Simulation summary

With r²SCAN, we obtain for Pd6GeBi (space group P4/mmm) an occupation n_6s per Bi atom of 1.7, an E$_{F}$-referenced center of mass of the occupied Bi 6s partial DOS of -11.50 eV, an occupation n_6p per Bi atom of 2.9 and an E$_{F}$-referenced center of mass of the occupied Bi 6p partial DOS of -4.81 eV.
Calculations on C$_{12}$H$_{10}$O$_{4}$S$_{2}$ (space group P$\bar{1}$) with r2SCAN+rVV10 yield a mean atomic volume of 10 Å³/atom. As measured, it has a volume of 10.84 Å³/atom (296 K, diffraction).